{"compound": "Au2CuSn", "space_group": "P21/m", "method": "PET-MAD-S 1.6 (machine-learned potential)", "average volume per atom [Å^3/atom]": 17.8}
{"compound": "Ba₂CaO₉Ti₃", "space_group": "P4/mmm, No. 123", "method": "PBEsol", "average volume per atom [Å^3/atom]": 12.1}
{"compound": "CdSe₃Te₄Zn₆", "space_group": "R3m, No. 160", "system": "(0001) plane strained biaxially by +1%", "method": "r2SCAN", "average volume per atom [Å^3/atom]": 27.2}
{"compound": "C₄Nb₃Zr₃", "space_group": "P3m1, No. 156", "method": "PBEsol", "average volume per atom [Å^3/atom]": 14.2}
{"compound": "MoSSe", "space_group": "P-3m1, No. 164", "system": "(0001) plane strained biaxially by +2.4%", "method": "PBE+D3(BJ)", "average volume per atom [Å^3/atom]": 19.2}
{"compound": "Al₄N₆ScY", "space_group": "Cm, No. 8", "method": "PET-OMat-S (machine-learned potential)", "average volume per atom [Å^3/atom]": 12.2}
{"compound": "Co₃Ni₂Pd₂", "space_group": "R3m, No. 160", "system": "(0001) plane strained biaxially by +1.6%", "method": "EAM (force field)", "average volume per atom [Å^3/atom]": 12.6}
{"compound": "CoFe₂Mn", "space_group": "Cmmm, No. 65", "method": "PET-OMat-S (machine-learned potential)", "average volume per atom [Å^3/atom]": 11.3}
{"compound": "IrPdSi₂", "space_group": "Pmn2₁, No. 31", "system": "(001) plane strained biaxially by +1.5%", "method": "PET-MAD-S 1.6 (machine-learned potential)", "average volume per atom [Å^3/atom]": 14.7}
{"compound": "GeSi₇Ti₄", "space_group": "C2, No. 5", "method": "PBEsol", "average volume per atom [Å^3/atom]": 14.0}
{"compound": "Al₂GaN₃", "space_group": "P-3m1, No. 164", "system": "(0001) plane strained biaxially by -1.2%", "method": "SevenNet-l3i5 (machine-learned potential)", "average volume per atom [Å^3/atom]": 8.7}
{"compound": "alpha-GeTe", "method": "r2SCAN", "average volume per atom [Å^3/atom]": 27.9, "measured": "GeTe (Fm-3m): volume 27.16 Å³/atom (diffraction)"}
{"compound": "Se₂Sn₃Te", "space_group": "Immm, No. 71", "method": "PBE", "average volume per atom [Å^3/atom]": 29.4}
{"compound": "Sr2RuSnO6", "space_group": "C2/m", "system": "-0.5% uniaxial strain along [100]", "method": "PBEsol", "average volume per atom [Å^3/atom]": 12.7}
{"compound": "MnPdTe2", "space_group": "P-3m1", "system": "-1% uniaxial strain along [0001]", "method": "PBEsol", "average volume per atom [Å^3/atom]": 21.0}
{"compound": "PbSeSnTe", "space_group": "P4/mmm, No. 123", "system": "-1.5% uniaxial deformation along [001]", "method": "LDA", "average volume per atom [Å^3/atom]": 28.5}
{"compound": "Al₃As₅Ga₂", "space_group": "I-4m2, No. 119", "method": "r2SCAN+D3(BJ)", "average volume per atom [Å^3/atom]": 22.5}
{"compound": "N₃TiZr₂", "space_group": "P2₁/m, No. 11", "method": "PBEsol", "average volume per atom [Å^3/atom]": 11.0}
{"compound": "Al₄Cu", "space_group": "I4/mmm, No. 139", "method": "PBEsol", "average volume per atom [Å^3/atom]": 14.8}
{"compound": "HfO₆Si₂", "space_group": "C2, No. 5", "method": "PBE", "average volume per atom [Å^3/atom]": 16.2}
{"compound": "GaN", "system": "(11-20) plane strained biaxially by +3%", "method": "PBE+D3(BJ)", "average volume per atom [Å^3/atom]": 12.0, "measured": "unstrained GaN (P63mc): volume 11.52 Å³/atom (diffraction)"}
{"compound": "SbSc₃Te₆", "space_group": "R3m, No. 160", "method": "rev-vdW-DF2", "average volume per atom [Å^3/atom]": 30.4}
{"compound": "C₄HfNbSi₂", "space_group": "P3m1, No. 156", "system": "+0.75% uniaxial deformation along [0001]", "method": "optB88-vdW", "average volume per atom [Å^3/atom]": 13.1}
{"compound": "ErMn4C4", "space_group": "P42/nmc", "method": "PBE", "average volume per atom [Å^3/atom]": 9.2}
{"compound": "Ag2In2Bi", "space_group": "P3m1", "method": "PBE", "average volume per atom [Å^3/atom]": 25.5}
{"compound": "Ni₇RuSi₄", "space_group": "P-3m1, No. 164", "method": "PET-OMat-S (machine-learned potential)", "average volume per atom [Å^3/atom]": 11.2}
{"compound": "willemite-II N₄Si₃", "method": "r2SCAN", "average volume per atom [Å^3/atom]": 9.5, "measured": "N4Si3 (P63/m): volume 10.40 Å³/atom (295 K, diffraction)"}
{"compound": "AgAl₃Ni", "space_group": "P3m1, No. 156", "system": "(0001) plane strained biaxially by +1.2%", "method": "r2SCAN+rVV10", "average volume per atom [Å^3/atom]": 15.7}
{"compound": "Ga₃InO₆", "space_group": "R3, No. 146", "system": "(0001) plane strained biaxially by -1%", "method": "GFN1-xTB (tight binding)", "average volume per atom [Å^3/atom]": 10.9}
{"compound": "KLaO₆Ru₂", "space_group": "I-42m, No. 121", "system": "(001) plane strained biaxially by -0.75%", "method": "r2SCAN", "average volume per atom [Å^3/atom]": 12.0}
{"compound": "C₄Si₃Ti", "space_group": "P3m1, No. 156", "method": "PBE", "average volume per atom [Å^3/atom]": 11.2}
{"compound": "MnP-type PdSi", "method": "PBEsol", "average volume per atom [Å^3/atom]": 14.5, "measured": "volume 14.51 Å³/atom (diffraction)"}